First-principles data

r2SCAN run on Li5H4F (R-3m) (remark: without LO-TO splitting) finished: highest zone-center phonon = 1150 cm-1
HSE06 run on HfRuIrAl (F-43m, no. 216) finished: volume = 15.2 Å³/atom
PBEsol run on orthorhombic lanthanum tantalate, ε_biax = -3% in the (100) plane finished: volume = 12.9 Å³/atom [observed: unstrained LaTaO4 (Cmc21): volume = 13.72 Å³/atom (diffraction)]
SevenNet-0 (machine-learned potential) run on Ca2CdTe2S (Immm, no. 71) (remark: without LO-TO splitting) finished: highest zone-center phonon = 223 cm-1
r2SCAN run on PtCu2Al (P4/mmm, no. 123) (remark: without LO-TO splitting) finished: highest zone-center phonon = 280 cm-1
r²SCAN-L run on MgSc2In (Fm-3m, no. 225) finished: formation energy = -0.32 eV/atom
r²SCAN+rVV10 run on NbTa3 (P4/mmm) finished: calculated band gap = 0.00 eV
r2SCAN run on In2Al3N5 (R3m, no. 160) (remark: without LO-TO splitting) finished: highest zone-center phonon = 847 cm-1
PET-MAD-S 1.6 (machine-learned potential) run on Ag3Tl3Te4Se2 (C2/m, no. 12) finished: volume = 26.8 Å³/atom
PBEsol run on AgTl2AsTe2 (I-4m2) finished: lowest optical phonon at the zone centre (negative if imaginary) = 24.77 cm⁻¹
r²SCAN+SOC run on YPb2 (Cmcm, no. 63), ε_biax = +1.5% in the (100) plane finished: volume = 28.9 Å³/atom [observed: unstrained YPb2 (Cmcm): volume = 27.77 Å³/atom (diffraction)]
HSE06 run on wurtzite ZnS (P63mc) finished: calculated band gap = 3.46 eV [observed: band gap = 3.91 eV (2H, 2 K, gap at Gamma)]
r2SCAN run on dihafnium silicide (I4/mcm, no. 140) (remark: without LO-TO splitting) finished: highest zone-center phonon = 349 cm-1
PBEsol run on chalcopyrite BeSiAs2 (I-42d) finished: formation energy = -0.21 eV/atom
MACE-MPA-0 (machine-learned potential) run on TiV5Sb2 (P-4m2, no. 115) finished: volume = 15.5 Å³/atom
GLLB-SC run on Cd2Mg2SeS3 (C2, no. 5) finished: calculated smallest direct gap = 3.741 eV